Computed values

Be4Te3Se [Amm2] | AM05 (remark: without LO-TO splitting) | top optical phonon 528 cm⁻¹
dicalcium cuprate (Ca₂CuO₃) [Immm, orthorhombic] | HSE06 (remark: without LO-TO splitting) | top optical phonon 649 cm⁻¹ [experimental value: highest zone-centre phonon = 670 cm⁻¹ (powder, FTIR transmission)]
TlLiCs₂Cl₆ [Fm-3m, cubic], biaxial ε∥ = +1%, (001) plane | PBEsol (remark: without LO-TO splitting) | top optical phonon 258 cm⁻¹
ZnHg₂Cd₂S₅ [I-4m2, tetragonal], biaxial ε∥ = -1%, (001) plane | r²SCAN (remark: without LO-TO splitting) | top optical phonon 300 cm⁻¹
SnCdCu₂S₂Te₂ [Fmm2, orthorhombic], 1 GPa | r²SCAN (remark: without LO-TO splitting) | top optical phonon 301 cm⁻¹
K₆OPo₂ [P-3m1, trigonal] | r2SCAN+D3(BJ)-ATM (remark: without LO-TO splitting) | top optical phonon 294 cm⁻¹
In₂S₂Se [Immm, orthorhombic], lattice fixed to that of Sc₂S₂Se | rev-vdW-DF2 (remark: without LO-TO splitting) | top optical phonon 387 cm⁻¹
La₄CSeS₂ [P2/m, monoclinic] | PET-MAD-S 1.6 (machine-learned potential) (remark: without LO-TO splitting) | top optical phonon 334 cm⁻¹
A-type yttrium oxide [P-3m1, trigonal], biaxial ε∥ = +2.4%, (0001) plane | r²SCAN (remark: without LO-TO splitting) | top optical phonon 480 cm⁻¹ [experimental value: unstrained Y2O3 (Ia-3): highest zone-centre phonon = 592 cm⁻¹ (powder, Raman)]
HgNi [Pm-3m] | r²SCAN (remark: without LO-TO splitting) | top optical phonon 176 cm⁻¹
indium phosphide (InP) [P4₂/mnm, tetragonal] | r²SCAN (remark: without LO-TO splitting) | top optical phonon 348 cm⁻¹ [experimental value: InP (zinc blende, F-43m): highest zone-centre phonon = 305 cm⁻¹ (single crystal, 300 K, Raman scattering)]
zinc-blende HgSe [F-43m], -2% biaxial strain in the (110) plane | PBEsol (remark: without LO-TO splitting) | top optical phonon 131 cm⁻¹ [experimental value: unstrained HgSe (F-43m): highest zone-centre phonon = 133 cm⁻¹ (90 K, Raman scattering)]
AgPtMg₆ [I4/mmm, tetragonal] | PBEsol (remark: without LO-TO splitting) | top optical phonon 274 cm⁻¹
WMnCrAl [F-43m] | MACE-MPA-0 (machine-learned potential) (remark: without LO-TO splitting) | top optical phonon 349 cm⁻¹
stannite silver zinc tin sulfide, biaxial ε∥ = +1.5%, (001) plane | WC (remark: without LO-TO splitting) | top optical phonon 324 cm⁻¹
Ge₃C [P-3m1, trigonal] | PBEsol (remark: without LO-TO splitting) | top optical phonon 619 cm⁻¹
γ-nitrogen | r2SCAN+D3(BJ) (remark: without LO-TO splitting) | top optical phonon 2414 cm⁻¹ [experimental value: N2 (Pa-3): highest zone-centre phonon = 2328 cm⁻¹ (Raman)]
NbNi4 [I4/m] | HISS (remark: without LO-TO splitting) | top optical phonon 249 cm⁻¹
SnGe₂SiS₈ [P-4, tetragonal] | PBEsol (remark: without LO-TO splitting) | top optical phonon 528 cm⁻¹
Al₄Rh [R-3m, rhombohedral] | HSE06 (remark: without LO-TO splitting) | top optical phonon 373 cm⁻¹
ZnCuSr₂ [R3m, rhombohedral] | PET-OMat-S (machine-learned potential) (remark: without LO-TO splitting) | top optical phonon 169 cm⁻¹
InRh₂Mg [Fm-3m, cubic] | r²SCAN (remark: without LO-TO splitting) | top optical phonon 283 cm⁻¹
GaAlN2 [P4/nmm], +1.5% shear strain between [110] and [001] | r²SCAN (remark: without LO-TO splitting) | top optical phonon 752 cm⁻¹
Rh₂Ta [Cmmm, orthorhombic], biaxial ε∥ = +0.8%, (001) plane | PET-OMAD-S (machine-learned potential) (remark: without LO-TO splitting) | top optical phonon 225 cm⁻¹
magnesium germanium nitride (MgGeN₂) [R-3m, rhombohedral] | PET-OMat-S+D3(BJ) (machine-learned potential) (remark: without LO-TO splitting) | top optical phonon 690 cm⁻¹
α-diplatinum silicide | PET-OMat-S (machine-learned potential) (remark: without LO-TO splitting) | top optical phonon 324 cm⁻¹
Sn₂Nb₃Ta [Amm2, orthorhombic] | PBEsol (remark: without LO-TO splitting) | top optical phonon 216 cm⁻¹
CuLaGe₂Si [I4mm, tetragonal] | MACE-MPA-0 (machine-learned potential) (remark: without LO-TO splitting) | top optical phonon 290 cm⁻¹
ZnCo [Pm-3m, cubic] | HSE06 (remark: doubtful; without LO-TO splitting) | top optical phonon 204 cm⁻¹
Ga₂Fe₂YC [P4/mmm, tetragonal], (001) biaxial strain, ε∥ = +3%, ε⊥ = 0 | r²SCAN (remark: without LO-TO splitting) | top optical phonon 418 cm⁻¹
AlGaCu₂Te₂Se₂ [C2, monoclinic] | r²SCAN (remark: without LO-TO splitting) | top optical phonon 329 cm⁻¹
AlMn₃ [Fm-3m, cubic] | PBEsol (remark: not the ground state; without LO-TO splitting) | top optical phonon 403 cm⁻¹